DFT results

TiOF (titanium(III) oxyfluoride) (R-3m), -0.5% biaxial strain in the (0001) plane | DFT (PBEsol) | volume: 10 Å³ per atom
Re2O4Cl5 (P1) | r2SCAN+rVV10 | volume: 21 Å³ per atom; vs expt.: volume = 22.82 Å³/atom (diffraction)
Ge3Si7 (Cm), -2.4% uniaxial strain along [010], other dimensions held | RPBE | hole mass (harmonic mean over directions): 0.187 m_e
Co2NiSi6 (Immm), +0.5% uniaxial strain along [001] | DFT (PBEsol) | lattice constant a: 3.761 Å | lattice constant b: 5.318 Å | lattice constant c: 11.35 Å | density: 5.047 g/cm³ | mean distance to the nearest neighbour: 2.300 Å | shortest distance from Ni to its first shell of neighbours: 2.315 Å
Mo (molybdenum) | r2SCAN meta-GGA | density of states within about 0.2 eV of the Fermi level: 0.562 states/eV per atom | mean Fermi velocity: 8.382 10⁵ m/s
Ta2O5 (tantalum pentoxide) (Cmmm), -0.75% uniaxial strain along [010] | SevenNet-0 (machine-learned potential) | volume: 14 Å³ per atom; vs expt.: unstrained Ta2O5 (Pmmm): volume = 12.73 Å³/atom (diffraction)
ZrFeH2 (Cmmm) | DFT (PBE) (remark: doubtful: it includes the strain energy of another functional's geometry) | formation energy: -0.2 eV per atom
In3P2As (Pmm2), -2% biaxial strain in the (001) plane | GFN1-xTB (tight binding) | energy relative to the unstrained cell: 4.659 meV/atom | mean in-plane stress, positive in tension: -1.398 GPa
ScGa3O6 (Cm), +0.8% biaxial strain in the (001) plane | DFT (PBEsol) | volume: 11 Å³ per atom
NaNO3 (sodium nitrate) (R3m) | GW (G₀W₀@PBE) | theoretical band gap: 6.5 eV
ordered Hf0.5Zr0.5SnS4 (Pm), +2% biaxial strain in the (001) plane | PET-OMAD-S+D3(BJ) (machine-learned potential) | energy relative to the unstrained cell: 5.368 meV/atom | mean in-plane stress, positive in tension: 1.967 GPa
Pt4Ni2Ge3 (Amm2) | PET-OMat-S (machine-learned potential) (remark: without LO-TO splitting) | highest zone-center phonon: 255 cm⁻¹
K2MoO4 (potassium molybdate) (Fd-3m) | DFT (PBEsol) | volume: 17 Å³ per atom; vs expt.: K2MoO4 (C2/m): volume = 18.21 Å³/atom (diffraction)
rock-salt tin telluride (Fm-3m) | PET-MAD-S 1.6 (machine-learned potential) | bulk modulus: 38 GPa; vs expt.: bulk modulus = 45.7 GPa (cubic, single crystal, 80 K, from single-crystal elastic constants)
Li3CoNi4O8 (C2/m) | PBE+U | magnetic moment: 0.4 μB per atom
rock-salt RbBr (Fm-3m), -3% uniaxial strain along [001] | HSE06@PBE | theoretical band gap: 5.5 eV; vs expt.: unstrained RbBr (Fm-3m): band gap = 7.7 eV (single crystal)